Simulation summary

formula  symmetry  case  method  result  expt.
monoclinic SnVPt2Se8  P2/m, #10  -  r²SCAN+rVV10  lattice parameter a 6.478 Å; b-axis length 3.704 Å; lattice parameter c 11.16 Å; volumetric mass density 7.388 g/cm^3; mean NN distance 2.535 Å; lattice angle β of the conventional cell 90.17 deg  -
trigonal Hf3TiC2S2  P-3m1, #164  -  DFT (PBEsol)  E_form -1.43 eV atom⁻¹  -
orthorhombic BaGaBO4  Pnma, #62  at the lattice parameters of PbGaBO4  GW (G₀W₀@r²SCAN)  calculated electronic band gap 5.35 eV  -
1T-TiSe2  P-3m1  at 4 GPa, started as octahedral (1T)  GAM  density of electronic states g(E) within roughly 0.2 eV on either side of the Fermi level 0.336 states/eV per atom; average band velocity magnitude at E_F 4.022 10⁵ m/s  -
Zn3PrBi2  P-3m1  +3.6% biaxial strain in the (0001) plane, other dimensions held  SOGGA  density of electronic states g(E) within roughly 0.2 eV on either side of the Fermi level 1.591 states/eV per atom; near-E_F spin polarization 78.88 %; maximum site-projected spin moment 2.136 μ_B  -
orthorhombic TaMo3S8  Imm2, #44  -  r²SCAN+D3(BJ)  E_form -1.11 eV atom⁻¹  -
Ga3AlN3P  R3m  -  SevenNet-l3i5+D3(BJ) (machine-learned potential)  lowest zone-center optical phonon frequency (negative if imaginary) 138.8 1/cm  -
monoclinic In6NSb2PAs2  Cm, #8  -  MACE-MPA-0 (machine-learned potential)  V/N 28.3 Å³/atom  -
tetragonal CoNi2Pd  P4/mmm, #123  at the lattice parameters of CoPt2Pd  DFT (PBEsol)  mean NN distance 2.603 Å; average distance from the Ni site to its 12 nearest neighbors 2.698 Å  -
tetragonal PtAu4Li4  I4/mmm, #139  -  DFT (PBEsol)  density of electronic states g(E) within roughly 0.2 eV on either side of the Fermi level 0.249 states/eV per atom  -
TaRuCoGa  F-43m  -  DFT (PBEsol)  magnetization M 0.24 μ_B/atom  -
hexagonal CrSn2  P6222, #180  +0.75% biaxial strain parallel to (0001)  DFT (PBEsol)  density of electronic states g(E) within roughly 0.2 eV on either side of the Fermi level 0.708 states/eV per atom; near-E_F spin polarization 11.17 %; maximum site-projected spin moment 2.534 μ_B; ΔE vs. the undeformed cell 0.755 meV per atom; avg. in-plane stress (+ = tension) 1.097 GPa  -
C10H8N2S2  P21/c  at 1 GPa  SevenNet-0+D3(BJ) (machine-learned potential)  V/N 9.5 Å³/atom  C10H8N2S2 (P21/c) at ambient pressure: volume 10.94 Å³/atom (153 K, diffraction)
CuGaS2  Ima2  -  DFT (PBEsol)  E_form -0.57 eV atom⁻¹  -
trigonal Mo3CrAl2C2  P3m1, #156  applied [1-100]–[11-20] shear of +4.5%  r2SCAN meta-GGA  reflectivity at 589 nm 41.98 %; real part of the complex refractive index at 589 nm 2.942; optical constant k at λ = 589 nm 2.178; real part of the complex refractive index at 193 nm 2.093; optical constant k at λ = 193 nm 2.847  -
orthorhombic Zn3STe2  Imm2, #44  -  r2SCAN meta-GGA  calculated direct band gap 1.566 eV  -